Computed values

According to HSE06, a neutral Au-on-In antisite in HfAu6In (C2/m) (32-atom cell) has an average DOS within approximately ±0.4 eV of the Fermi level of 0.239 states/eV per atom.

At the r2SCAN level, La replacing Ti in B2 RuTi (12.5% La substitution) shows an average DOS within approximately ±0.4 eV of the Fermi level of 0.378 states/eV per atom.

At the HISS level, tetragonal YC2 (I4/mmm) shows an average DOS within approximately ±0.4 eV of the Fermi level of 0.214 states/eV per atom.

At the HSE06 level, neutral antisite Zn on the Mg sublattice in ZnPt2MgSr (I-4m2) (25-site supercell) shows an average DOS within approximately ±0.4 eV of the Fermi level of 0.286 states/eV per atom.

At the r2SCAN+SOC level, neutral antisite Pd on the Bi sublattice in Bi2ZnPd9 (P4/mmm) (24-site supercell) shows an average DOS within approximately ±0.4 eV of the Fermi level of 0.744 states/eV per atom.

According to r2SCAN+D3(BJ)-ATM, a neutral B interstitial in Sr2CaCu2 (P4/mbm) (30-atom cell) has an average DOS within approximately ±0.4 eV of the Fermi level of 0.643 states/eV per atom.

According to HISS, a neutral Pt vacancy (site 5 of 7) in Pt11Al5 (P2/m) (32-atom cell) has an average DOS within approximately ±0.4 eV of the Fermi level of 0.270 states/eV per atom.

In the lab, Co2B (I4/mcm) shows an ordered moment of 0.8 μB (tetragonal CuAl2-type, for Co). At the r2SCAN+rVV10 level, Co2B (I4/mcm) shows an average DOS within approximately ±0.4 eV of the Fermi level of 0.652 states/eV per atom, an electron spin polarization in an energy window around EF of -60.30 % and a largest local spin magnetic moment μ_spin of 1.444 μB.

According to HSE06, Pt substituting for Al in B2 NiAl (Pm-3m) (1 in 16) has an average DOS within approximately ±0.4 eV of the Fermi level of 0.277 states/eV per atom.

At the MS2 level, Hf2Ta4Si3Ge (Amm2) shows an average DOS within approximately ±0.4 eV of the Fermi level of 0.302 states/eV per atom.

According to PBEsol, a neutral vacant Sn site in SnAlNi (F-43m) (24-site supercell) has an average DOS within approximately ±0.4 eV of the Fermi level of 0.403 states/eV per atom.

At the HSE03 level, a neutral vacant Co site in Ga2Co2Sr (I4/mmm) (25-site supercell) shows an average DOS within approximately ±0.4 eV of the Fermi level of 0.417 states/eV per atom.

According to r2SCAN+SOC, a neutral Sr vacancy (next to 5 Ga and 3 Pd) in Sr3PdGa3 (P-1) (28-atom cell) has an average DOS within approximately ±0.4 eV of the Fermi level of 0.674 states/eV per atom.

According to r2SCAN+D3(BJ)-ATM, a neutral vacant Sc site in AgAuScY (F-43m) (32-site supercell) has an average DOS within approximately ±0.4 eV of the Fermi level of 0.683 states/eV per atom.

At the MS-PBEl level, B replacing N in cubic antiperovskite ZnNi3N (1 out of 8) shows an average DOS within approximately ±0.4 eV of the Fermi level of 0.681 states/eV per atom.

At the LDA level, MoVTi3C5 (Cm) shows an average DOS within approximately ±0.4 eV of the Fermi level of 0.370 states/eV per atom.